Simulation summary

TiWS2Te2 in P-6m2 was studied in optB88-vdW, where its maximum local spin moment equals 0.162 μB.
When unstrained NiMoO4 (C2/m) is measured, the ordered moment is 1.62 μB (for Ni, 1.5 K, neutron powder diffraction). wolframite-type NiMoO4 (uniaxial [100] strain of +2.4%, laterally clamped) was studied in r²SCAN+rVV10 (remark: not the ground state), where its maximum local spin moment equals 1.683 μB.
NaMoAl2F6 in Fm-3m, cubic was studied in HSE, where its maximum local spin moment equals 1.969 μB.
Within r²SCAN+rVV10, AuCrS2 in R-3m, rhombohedral (+2% isotropic strain within the (10-10) plane) is found to have a maximum local spin moment of 2.897 μB.
Within HSE, FrRuCl6 in R-3, rhombohedral (remark: not the ground state) is found to have a maximum local spin moment of 2.042 μB.
Within M06-2X, Ba3VSe5 in I4/mcm, tetragonal is found to have a maximum local spin moment of 1.220 μB.
Within r²SCAN, NiSnO3 in R-3 (-1.5% uniaxial strain along [11-20]) is found to have a maximum local spin moment of 1.689 μB, a strain-induced change in total energy of 1.763 meV per atom and an applied uniaxial stress (σ > 0 for tension) of -3.358 GPa.
Na3Ti2CoO6 in C2/m was studied in LDA, where its maximum local spin moment equals 2.153 μB.
FeCdSn2SbAs3 in Cm was studied in HSEsol (remark: not the ground state), where its maximum local spin moment equals 3.441 μB.
Within PBEsol+SOC, CaMnSn in P4/nmm, tetragonal is found to have a maximum local spin moment of 3.680 μB and a largest magnitude of the atomic orbital moment μL of 0.033 μB.
NiSnF6 in R-3, rhombohedral (pressurized to 10 GPa) was studied in MS-PBEl, where its maximum local spin moment equals 1.764 μB.
Experiment gives unstrained Ba2LaRuO6 (P-1) an ordered moment of 1.96 μB (powder, for Ru, neutron diffraction). Ba2LaRuO6 in R-3, rhombohedral (+1.5% equibiaxial strain in (0001), other strain components zero) was studied in r²SCAN+rVV10 (remark: not the ground state), where its maximum local spin moment equals 2.096 μB.
When unstrained MnWO4 (wolframite, monoclinic P2/c) is measured, the ordered moment is 4.5 μB (for Mn, 9 K, neutron diffraction). Within HSE, MnWO4 in P-1, triclinic (lattice fixed to that of CuWO4) is found to have a maximum local spin moment of 4.316 μB.
Rb2NiO2 in I4/mmm, tetragonal was studied in BEEF-vdW, where its maximum local spin moment equals 1.205 μB.
As measured, unstrained NiO (NaCl type, rhombohedrally distorted, R-3m) has an ordered moment of 1.8 μB (for Ni). Within PBEsol+SOC, NiO in R-3m, rhombohedral (under uniaxial strain of -3% in the [1-100] direction) is found to have a maximum local spin moment of 1.251 μB and a largest magnitude of the atomic orbital moment μL of 0.119 μB.
Within r²SCANh, NaRuF6 in R-3, rhombohedral (+1% isotropic strain within the (0001) plane) is found to have a maximum local spin moment of 2.250 μB.
Measurements on Ni2SiO4 (Pnma) find an ordered moment of 2.08 μB (for Ni, the larger of two sites' moments, at 2 K, by neutron diffraction, on a powder). Ni2SiO4 in Fd-3m (-1.6% biaxial strain in the (110) plane) was studied in GGA-PBEsol, where its maximum local spin moment equals 1.577 μB, its strain-induced change in total energy equals 5.186 meV per atom and its ⟨σ∥⟩ (tension positive) equals -5.686 GPa.
HfVSi2O7 in C2, monoclinic (pressurized to 3 GPa) was studied in r²SCAN, where its maximum local spin moment equals 2.386 μB.
Within r²SCAN, hexagonal Gd2O3 in P-3m1, trigonal (-1.2% isotropic strain within the (10-10) plane) is found to have a maximum local spin moment of 6.906 μB, a strain-induced change in total energy of 1.796 meV per atom and a ⟨σ∥⟩ (tension positive) of -1.697 GPa.
RbIrF6 in R-3m (on the lattice of KIrF6) was studied in mTASK, where its maximum local spin moment equals 1.431 μB.
CrGa2S4 in P-3m1 (-0.75% biaxial strain in the (0001) plane) was studied in HSE, where its maximum local spin moment equals 3.675 μB.
Within r²SCAN, AgNi2AlO4 in I-42m (-1.2% biaxial strain in the (110) plane) is found to have a maximum local spin moment of 1.640 μB, a strain-induced change in total energy of -52.25 meV per atom and a ⟨σ∥⟩ (tension positive) of 2.573 GPa.
CoHgC4N4Se3S in P1, triclinic was studied in r²SCANh, where its maximum local spin moment equals 2.560 μB.
CaCuF6 in R-3, rhombohedral was studied in GGA-PBEsol, where its maximum local spin moment equals 0.519 μB.
2H-VSe2 in P63/mmc was studied in BEEF-vdW, where its maximum local spin moment equals 1.029 μB.
PbRuTeO6 in P312, trigonal (-2% isotropic strain within the (0001) plane) was studied in SOGGA, where its maximum local spin moment equals 1.377 μB, its strain-induced change in total energy equals 9.678 meV per atom and its ⟨σ∥⟩ (tension positive) equals -5.381 GPa.
CoCr2SnO6 in R3, rhombohedral was studied in AM05, where its maximum local spin moment equals 2.861 μB.
LiFeF4 in Cmmm, orthorhombic was studied in LDA+U, where its maximum local spin moment equals 4.225 μB.
Experimentally, unstrained NiWO4 (P2/c) has an ordered moment of 2.25 μB (single crystal, for Ni, single-crystal neutron diffraction). NiWO4 in P2/c (+2% biaxial strain in the (001) plane) was studied in HSE (remark: not the ground state), where its maximum local spin moment equals 1.765 μB, its strain-induced change in total energy equals 7.191 meV per atom and its ⟨σ∥⟩ (tension positive) equals 5.250 GPa.
Within HSE, TiAgF6 in P-1, triclinic (+0.5% isotropic strain within the (001) plane) is found to have a maximum local spin moment of 0.711 μB.
Within HSE, Mn4SSe3 in Cm (on the lattice of Zn4SSe3) is found to have a maximum local spin moment of 4.496 μB.
Ti2CuIn in P4/mmm, tetragonal (lattice fixed to that of Ti2PdIn) was studied in GGA-PBEsol (remark: doubtful), where its maximum local spin moment equals 0.228 μB.